DFT results

Q: What does DFT-r2SCAN give for CuAuF$_6$ in R$\bar{3}$, rhombohedral (+1.5% shear strain between [0001] and [11-20]) (remark: without LO-TO splitting)?
A: The highest-frequency Γ mode without LO–TO splitting is 561 1/cm.

Q: What does DFT-r2SCAN give for RuRb$_2$Br$_6$ in Fm$\bar{3}$m, cubic (remark: doubtful: the run may have ended in a false, metastable or unconverged electronic or spin state; without LO-TO splitting)?
A: The highest-frequency Γ mode without LO–TO splitting is 222 1/cm.

Task: estimate the DFT-PBEsol result for Ba$_2$OTe in P4/nmm, tetragonal (+1.5% shear strain between [001] and [100]) (remark: without LO-TO splitting).
Answer: highest-frequency Γ mode without LO–TO splitting 378 1/cm

Task: estimate the DFT-r2SCAN result for rhombohedral Sb in R-3m (-1% biaxial strain in the (11-20) plane) (remark: without LO-TO splitting).
Answer: highest-frequency Γ mode without LO–TO splitting 157 1/cm
As measured, unstrained Sb (R-3m) has a highest zone-centre phonon of 155.8 cm⁻¹ (single crystal, 7 K, femtosecond pump-probe reflectivity).

Task: estimate the DFT (LDA) result for Al2InGaPSb3 in Amm2 (remark: without LO-TO splitting).
Answer: highest-frequency Γ mode without LO–TO splitting 360 1/cm

Q: What does DFT-PBEsol give for Ag$_2$GeSSe$_2$ in Cmc2$_1$, orthorhombic (remark: without LO-TO splitting)?
A: The highest-frequency Γ mode without LO–TO splitting is 324 1/cm.

Task: estimate the DFT (LDA) result for HfS in I4$_1$md, tetragonal (remark: without LO-TO splitting).
Answer: highest-frequency Γ mode without LO–TO splitting 376 1/cm

Task: estimate the GFN1-xTB (tight binding) result for SiSn in P63mc (remark: without LO-TO splitting).
Answer: highest-frequency Γ mode without LO–TO splitting 362 1/cm

Q: What does HSEsol give for CrB-type ScSi in Cmcm, orthorhombic (remark: without LO-TO splitting)?
A: The highest-frequency Γ mode without LO–TO splitting is 411 1/cm.

Task: estimate the DFT-HSE06 result for Zn2CdHgS3Se in Pm (+2.4% biaxial strain in the (001) plane) (remark: without LO-TO splitting).
Answer: highest-frequency Γ mode without LO–TO splitting 298 1/cm

Q: What does DFT-r2SCAN give for YK$_2$SbTe$_4$ in P2/m, monoclinic (remark: without LO-TO splitting)?
A: The highest-frequency Γ mode without LO–TO splitting is 173 1/cm.

Task: estimate the DFT-PBEsol result for CuInSb$_2$ in Cmmm, orthorhombic (remark: without LO-TO splitting).
Answer: highest-frequency Γ mode without LO–TO splitting 221 1/cm

Q: What does MACE-MPA-0 (machine-learned potential) give for Pd3Se2 in R32 (at 10 GPa) (remark: without LO-TO splitting)?
A: The highest-frequency Γ mode without LO–TO splitting is 198 1/cm.

Task: estimate the DFT-PBEsol result for Li$_3$K$_2$I$_5$ in C2/m, monoclinic (+5.4% shear strain between [001] and [010]) (remark: without LO-TO splitting).
Answer: highest-frequency Γ mode without LO–TO splitting 317 1/cm

Task: estimate the DFT-HSE06 result for ScZr3N in Pm-3m (remark: without LO-TO splitting).
Answer: highest-frequency Γ mode without LO–TO splitting 474 1/cm

Q: What does DFT-HSE06 give for Cu3Au-type Ni$_3$Mn (remark: without LO-TO splitting)?
A: The highest-frequency Γ mode without LO–TO splitting is 290 1/cm.